Simulation summary

r2SCAN gives LiLa4CrO8 (Cmmm) a total magnetic moment per atom of 0.00 μB per atom. PET-OMat-S (machine-learned potential) predicts that ErReNi4 (F-43m) has a formation energy per atom of -0.05 eV atom⁻¹. LDA predicts that Pb2ZnS2Se (P3m1) has a lowest q = 0 optical phonon frequency ν_opt (minus sign if imaginary) of 42.56 1/cm. PBEsol gives TiNb2MoN4 (P-3m1) (-1% biaxial strain in the (0001) plane) a mean atomic volume of 10.0 Å^3/atom. PET-OMAD-S (machine-learned potential) gives Ta3NbC3Si (Immm) a mean atomic volume of 12.4 Å^3/atom. PBE+D3(BJ) gives MoReS3Se (P3m1) (+1.5% biaxial strain in the (0001) plane, other dimensions held) a mean NN distance of 2.423 Å, a smallest first-neighbour distance of molybdenum of 2.409 Å and a distance from molybdenum to the furthest atom in its first coordination sphere of 2.411 Å. PBE+D3(BJ) predicts that the zinc cadmium tin oxide Zn2Cd3Sn3O8 (P4mm) (at 3 GPa) has a mean atomic volume of 14.3 Å^3/atom. revPBE gives BaAlSiH (P3m1) (+1% biaxial strain in the (0001) plane, other dimensions held) a directionally averaged hole effective mass (harmonic mean) of 0.682 m₀, a strain energy per atom of 1.641 meV atom⁻¹ and a mean biaxial stress (tension positive) of 1.395 GPa. PET-OMat-S (machine-learned potential) gives the hafnium zirconium niobium nitride HfZrNb2N4 (Pmm2) (+2% biaxial strain in the (001) plane, other dimensions held) a strain energy per atom of 17.70 meV atom⁻¹ and a mean biaxial stress (tension positive) of 11.75 GPa. r2SCAN predicts that AgPO3 (Fd-3m) has a lowest q = 0 optical phonon frequency ν_opt (minus sign if imaginary) of -64.68 1/cm. SevenNet-l3i5+D3(BJ) (machine-learned potential) gives GeSSe (P3m1) (-2.4% biaxial strain in the (0001) plane) a strain energy per atom of 11.03 meV atom⁻¹ and a mean biaxial stress (tension positive) of -3.786 GPa. MACE-MPA-0 (machine-learned potential) predicts that Ba2TiTaO6 (P4/mmm) has a modulus of rigidity (Hill average) of 86.65 GPa, an E_VRH of 216.9 GPa, an elastic modulus C11 of 292.2 GPa, an elastic modulus C12 of 99.24 GPa, an elastic modulus C13 of 87.54 GPa and an elastic modulus C33 of 199.8 GPa. PBE predicts that the holmium nickel tin antimonide HoNiSn3Sb (Cmmm) has a mean atomic volume of 23.7 Å^3/atom. r2SCAN+SOC gives In4P2AsSb (R3m) a modulus of rigidity (Hill average) of 28.00 GPa, an E_VRH of 72.19 GPa, an elastic modulus C11 of 99.23 GPa, an elastic modulus C12 of 38.66 GPa, an elastic modulus C13 of 32.11 GPa and an elastic modulus C33 of 109.7 GPa. SevenNet-l3i5 (machine-learned potential) gives Pd2NiPtGe4 (Pm) (+3% biaxial strain in the (100) plane, other dimensions held) a strain energy per atom of 20.64 meV atom⁻¹ and a mean biaxial stress (tension positive) of 6.419 GPa. BLYP gives the titanium vanadium niobium oxide TiV2NbO8 (Cmm2) a density of states within about 0.4 eV of the Fermi energy of 0.366 states/eV per atom, a spin polarization ratio near the Fermi energy of 90.59 % and a largest single-site spin moment (m_max) of 1.366 μB. PBE gives the Re-Co-Tl-Ga compound Re2Co4TlGa (R-3m) (remark: not the ground state) a formation energy per atom of 0.36 eV atom⁻¹. RPBE predicts that the barium zirconium tin selenide Ba2ZrSnSe6 (P4/mmm) has a density of states within about 0.2 eV of the Fermi energy of 0.387 states/eV per atom. HSE06 predicts that the sodium vanadium oxide NaVO2 (C2/m) has a total magnetic moment per atom of 0.00 μB per atom. r2SCAN gives In5AlP5As (P3m1) (+2.4% uniaxial strain along [1-100]) a directionally averaged hole effective mass (harmonic mean) of 0.196 m₀, a strain energy per atom of 4.260 meV atom⁻¹ and a uniaxial stress (tension positive) of 2.267 GPa. PBE gives the gallium aluminum phosphide Ga2AlP3 (P3m1) a mean atomic volume of 20.9 Å^3/atom. PBE+D3(BJ) gives the cadmium lead oxide CdPbO2 (P2_1/m) (remark: without LO-TO splitting) a maximum zone-center phonon frequency (no LO-TO splitting) of 481 1/cm. As measured, unstrained SiC (R3m) has a volume of 10.34 Å³/atom (diffraction). PBE+D3(BJ) gives 4H-SiC (P6_3mc) (-0.5% biaxial strain in the (10-10) plane) a mean atomic volume of 10.4 Å^3/atom. vdW-DF-cx predicts that 1T-PtSe2 (at 3 GPa) (remark: without LO-TO splitting) has a maximum zone-center phonon frequency (no LO-TO splitting) of 221 1/cm. PBE predicts that the aluminum scandium oxide AlSc3O6 (R3) has a formation energy per atom of -3.34 eV atom⁻¹. r2SCAN predicts that NbPO5 (C2/c) has a calculated electronic band gap of 3.36 eV. Experiment gives unstrained AgReO4 (I41/a) a volume of 14.18 Å³/atom (297 K, diffraction). PBEsol predicts that the silver rhenium oxide AgReO4 (I4_1/a) (+3.6% biaxial strain in the (100) plane) has a mean atomic volume of 13.9 Å^3/atom. MS2 gives ZrGeO4 (Pmn21) (+3% biaxial strain in the (100) plane, other dimensions held) an electron effective mass of 0.34 m₀. PBE predicts that ordered In0.25Ga0.75N (P3m1) (-0.5% biaxial strain in the (0001) plane) has an out-of-plane strain ε⊥ for the (0001) orientation of 0.253 %. optB86b-vdW predicts that the yttrium scandium nitride YScN2 (P4/mmm) (+1.6% uniaxial strain along [110]) has a strain energy per atom of 3.121 meV atom⁻¹ and a uniaxial stress (tension positive) of 4.867 GPa. GFN1-xTB (tight binding) predicts that AlB5N3P3 (P-6m2) (remark: doubtful: it relaxed to a cell whose proportions differ from the given one's by over 8%) has a mean atomic volume of 12.3 Å^3/atom. PET-MAD-S 1.6 (machine-learned potential) gives Zn4SSe2Te (P3m1) a lowest q = 0 optical phonon frequency ν_opt (minus sign if imaginary) of 42.91 1/cm.